Crystal  Space group  System  Method  Remark  Result  experimental value
ordered Cd0.5Hg0.5S0.875Se0.125  P3m1  -  DFT-r2SCAN  -  mean atomic volume 26 Å^3/atom  -
AgAuIn2  Amm2  -  rev-vdW-DF2  doubtful: it includes the strain energy of another functional's geometry  formation enthalpy -0.1 eV/atom  -
AlGaHgSeTe3  P1  -  HSEsol  -  lowest zone-center optical phonon frequency (negative if imaginary) 42.96 1/cm  -
ferruccite (NaBF4)  Cmcm  at 1.5 gigapascals  DFT-HSE06  -  calculated band gap 10.5 eV  -
Pt4Ta3  I4/mmm  -  HISS  -  DOS near E_F (about ±0.2 eV) 0.309 states/eV per atom  -
Co2BaSb2  I4/mmm  -  DFT-PBEsol  -  ρ 7.569 g/cm³; mean nearest-neighbor separation 2.695 Å; cell parameter a 4.377 Å; unit-cell parameter c 11.42 Å; average of the 4 shortest interatomic distances from the Co site 2.490 Å  -
delafossite InCuO2  -  ε = +1% along [0001], all other strain components zero  DFT-HSE06  -  calculated smallest valence-to-conduction band gap at the same k-point 2.530 eV  -
ZnIrCo2  P4/mmm  -  DFT (LDA)  -  DOS near E_F (about ±0.2 eV) 1.734 states/eV per atom; Fermi-surface average of v_F 1.922 10⁵ m/s; degree of spin polarisation around E_F -62.69 %; maximum site-projected spin moment 1.619 μB  -
AcLi2BS4  I-42m  -  DFT-PBEsol  -  static k value 11  -
zircon-type YPO4  -  -  DFT (LDA)  -  mean atomic volume 12 Å^3/atom  volume = 11.94 Å³/atom (diffraction)
Al5Pt4Rh  P4/mmm  -  DFT-r2SCAN  -  DOS near E_F (about ±0.2 eV) 0.375 states/eV per atom  -
Cu2PtSc  P4/mmm  at 10 gigapascals  DFT-HSE06  -  mean atomic volume 14 Å^3/atom  -
cubic ZrN  -  -  TM  -  DOS near E_F (about ±0.2 eV) 0.333 states/eV per atom; Fermi-surface average of v_F 10.15 10⁵ m/s; polarization-averaged intraband plasma energy 8.746 eV; ρ × λ (directional average) 6.718 10⁻¹⁶ Ω m²  ZrN (Fm-3m): plasma energy = 7.35 eV (film, 295 K, Drude-Lorentz fit to published optical spectra)
ZnPdLa2As2O2  P-4m2  +1.6% [100] uniaxial strain  DFT-r2SCAN  without LO-TO splitting  ω_max(Γ) 411 1/cm  -
ordered Mg0.2Zn0.8S0.8Se0.2  R3m  -  DFT-PBEsol  -  conduction-band effective mass 0.17 m_0  -
NiCo3Cr  Cm  -  DFT-PBEsol  doubtful  DOS near E_F (about ±0.4 eV) 1.304 states/eV per atom; degree of spin polarisation around E_F -24.19 %; shear modulus (VRH average) 133.2 GPa; modulus of elasticity (Hill average) 335.9 GPa; highest zone-center phonon frequency of the computed cell 280.6 1/cm; maximum site-projected spin moment 1.174 μB  -